- Ba6Dy3GaO12 in P2/c: DFT-HSE06 formation energy -2.90 eV per atom
- Ba3Cl2In2O5 in I4/mmm: r2SCAN+rVV10 formation energy -2.60 eV per atom
- MgGeO2(OH)2 in P21/c: DFT-r2SCAN formation energy -1.84 eV per atom
- CuNbS2 in P63mc: DFT-r2SCAN formation energy -0.89 eV per atom
- Cl2CoO2Sr2 in I4/mmm: r2SCAN+rVV10 formation energy -2.52 eV per atom
- BeFeSi in P4/nmm: DFT-r2SCAN formation energy -0.11 eV per atom
- BaGe2Mn2 in I4/mmm: r2SCAN+rVV10 formation energy -0.51 eV per atom
- Al3GaNb2Zr3 in P6_3/mcm: DFT-r2SCAN formation energy -0.48 eV per atom
- La4NiSb3Sn in Immm: DFT-r2SCAN formation energy -1.18 eV per atom
- (C3N3Cl3)(CCl4) in R3m: r2SCAN+D4 formation energy -0.11 eV per atom
- ErLiSe2 in R-3m: r2SCAN+rVV10 formation energy -1.96 eV per atom
- LiNaO3Pb in C2/c: DFT-r2SCAN formation energy -1.51 eV per atom
- BiLi2Na in Fm-3m: r2SCAN+rVV10 formation energy -0.61 eV per atom
- BiLaMn2O6 in R3: DFT-PBE formation energy -2.00 eV per atom
- CaCl2-type Br2Ca in Pnnm: DFT-PBE formation energy -2.05 eV per atom; vs measured: formation enthalpy = -682.8 kJ/mol
- Br4PdPt in P-1: HSE06+D3 formation energy -0.34 eV per atom
- BiO2Rb in C2/c: DFT-HSE06 formation energy -1.29 eV per atom
- Fe3MoO6 in R3: DFT-r2SCAN formation energy -1.71 eV per atom
- GdMg7 in R-3m: DFT-PBE formation energy -0.02 eV per atom
- Au2Y in Fd-3m: DFT-PBE formation energy -0.56 eV per atom; vs measured: Au2Y (I4/mmm): formation enthalpy = -253.8 kJ/mol (high-temperature direct synthesis calorimetry)
- HoLuS2 in R-3m: DFT-PBE formation energy -1.90 eV per atom
- Mn4Si in Cmcm: DFT-r2SCAN formation energy -0.19 eV per atom
- Cr2Se4V in C2/m: DFT-r2SCAN formation energy -0.92 eV per atom
- NbNiPd in Imm2: DFT-r2SCAN formation energy -0.29 eV per atom
- BiNb2S4 in P-3m1: r2SCAN+rVV10 formation energy -1.00 eV per atom
- orthorhombic Br3CsSn in Pnma: DFT-PBE formation energy -1.25 eV per atom
- MnNb2O7 in C2/c: DFT-r2SCAN formation energy -2.57 eV per atom
- MgSO4·H2O in C2/c: DFT-PBE formation energy -1.65 eV per atom; vs measured: formation enthalpy = -1602.1 kJ/mol for MgSO4(H2O) (kieserite, 298 K)
- UMoC in R-3m: DFT-r2SCAN formation energy 0.04 eV per atom
- AsBePSi in Cc: DFT-r2SCAN formation energy -0.37 eV per atom
- ordered ThI0.5Br0.5Cl3 in C2: r2SCAN+rVV10 formation energy -2.31 eV per atom
- TiMoB2 in Amm2: DFT-r2SCAN formation energy -0.86 eV per atom